Calculations on h-boron nitride ((0001)-plane biaxial strain: -1.2%) with rev-vdW-DF2 yield a lowest optical phonon at the zone centre (negative if imaginary) of 47.81 cm⁻¹.

Experiment gives unstrained Si3N4 (beta, P63/m) a highest zone-centre phonon of 1045 cm⁻¹ (ceramic, 300 K, micro-Raman). Calculations on gamma-trisilicon tetranitride in Fd-3m ((111)-plane biaxial strain: +3%) with AM05 (remark: without LO-TO splitting) yield a top optical phonon of 896 cm-1.

With r2SCAN, we obtain for orthorhombic Sc2ZrPd2Pt in Immm a lattice constant a of 3.406 Å, a lattice constant b of 4.395 Å, a lattice constant c of 15.02 Å, a density of 8.703 g/cm³, a mean distance to the nearest neighbour of 2.743 Å and a mean distance from Pt to its 9 nearest neighbours of 2.945 Å.

With r²SCAN0, we obtain for Zn4STe3 in P3m1 a calculated band gap of 2.33 eV.

With r2SCAN, we obtain for tetragonal YFe2SiP in I4mm a density of states within about 0.2 eV of the Fermi level of 0.484 states/eV per atom.

With PBEsol+SOC, we obtain for cubic Gd3ScC in Pm-3m a density of states within about 0.2 eV of the Fermi level of 1.488 states/eV per atom, a largest spin moment on one atom of 6.898 μB and a largest orbital moment on one atom, in size of 0.021 μB.

Calculations on tetragonal Fe8Ga in I4/mmm with r2SCAN yield a density of states within about 0.2 eV of the Fermi level of 0.564 states/eV per atom, a spin polarisation near the Fermi level of -41.72 % and a largest spin moment on one atom of 2.772 μB.

Calculations on tetragonal SrAuZnSi2 in I-4m2 with r2SCAN yield a phonon-limited resistivity at 300 K of 17.2 μΩ cm.

With HSE06, we obtain for Cs6Au2IBr3 in C2 a calculated band gap of 3.78 eV.

With optB88-vdW, we obtain for Cu2AlGaCl8 in C2 (remark: doubtful: it relaxed to a cell whose proportions differ from the given one's by over 8%) a mean electron mass of 0.66 m_e.

With HSE06, we obtain for hexagonal Pd3Ag3Sn2 in P-6m2 a volume of 17.3 Å³/atom.

With PBEsol, we obtain for tetragonal Mg2SeTe in P4/mmm (+3.38% shear, axes [100] and [001]) (remark: without LO-TO splitting) a top optical phonon of 247 cm-1.

With r2SCAN, we obtain for InGaAl2P4 in P-42m a volume of 21.6 Å³/atom.

Experimentally, ZnTe (F-43m) has a volume of 28.22 Å³/atom (diffraction). With Stillinger-Weber (force field), we obtain for rhombohedral zinc telluride (ZnTe) in R3m a volume of 28.4 Å³/atom.

Calculations on Ti2Co2Ag in Immm with r2SCAN (remark: doubtful) yield a net moment of 0.12 μB/atom.

Calculations on CaRhO6I in P312 with rMGGAC yield a calculated band gap of 2.49 eV.

Calculations on trigonal HfMoS3Te in P3m1 (pressure: 4 GPa) with rVV10 yield a lowest optical phonon at the zone centre (negative if imaginary) of 29.89 cm⁻¹.

Calculations on ScSnIO6 in P312 (+2.4% biaxial strain in the (0001) plane) with r2SCAN yield a strain normal to the (0001) plane of -2.647 %.

With rVV10, we obtain for rhombohedral Sn2TiSe6 in R-3 (remark: doubtful: it relaxed to a cell whose proportions differ from the given one's by over 8%) an energy of formation of -0.50 eV/atom.

With PBEsol, we obtain for trigonal Ca2GeS3 in P-3m1 a bulk modulus of 65 GPa.

With PET-MAD-S 1.6 (machine-learned potential), we obtain for rhombohedral Sc3Al2AgSe8 in R3m a bulk modulus of 64 GPa.

With LDA, we obtain for tetragonal calcium nitride fluoride (Ca2NF) in I41/amd a volume of 14.5 Å³/atom.

With LDA, we obtain for monoclinic V2Al3 in C2/m (remark: doubtful: it includes the strain energy of another functional's geometry) an energy of formation of -0.22 eV/atom.

Calculations on trigonal Cu2Ga3 in P-3m1 with PET-OMAD-S (machine-learned potential) (remark: without LO-TO splitting) yield a top optical phonon of 220 cm-1.

Calculations on trigonal Lu2HfN3 in P-3m1 with PET-OMat-S (machine-learned potential) (remark: without LO-TO splitting) yield a top optical phonon of 529 cm-1.

With optB88-vdW, we obtain for Ir2Ni4In2BC in I4/mmm (remark: doubtful: it includes the strain energy of another functional's geometry) an energy of formation of -0.06 eV/atom.

Calculations on rhombohedral scandium sesquiselenide (Sc2Se3) in R-3c with LDA yield an elastic Debye temperature of 302.2 K.

With r2SCAN, we obtain for rhombohedral Li4PbSb2 in R-3m a mean electron mass of 0.22 m_e.

Calculations on trigonal ZrSn2S2Se4 in P3m1 with MACE-MPA-0+D3(BJ) (machine-learned potential) yield a lowest optical phonon at the zone centre (negative if imaginary) of 18.00 cm⁻¹.

With HSE06+BSE, we obtain for chalcopyrite GaAlN2 a refractive index at 589 nm with excitons of 2.329.

With optB86b-vdW, we obtain for tetragonal AlAgCu2 in P4mm an energy of formation of -0.07 eV/atom.

Calculations on L10 FePt in P4/mmm with EAM (force field) yield a lowest optical phonon at the zone centre (negative if imaginary) of 161.0 cm⁻¹.